Calculated properties

Q: What does r2SCAN+U+rVV10 give for calcite-type CrBO$_{3}$?
A: The volume is 9 Å³/atom.
As measured, it has a volume of 8.59 Å³/atom (diffraction).

Task: estimate the r2SCAN+D4 result for SbOF (space group Aem2).
Answer: density 5.06 g/cm³ and energy above competing phases 46 meV/atom

Q: What does r2SCAN meta-GGA give for BiClF2 (space group P-3m1)?
A: The volume is 20 Å³/atom.

Task: estimate the HSE06+D3 result for In$_{3}$AsSe$_{3}$ (space group P3m1).
Answer: volume 26 Å³/atom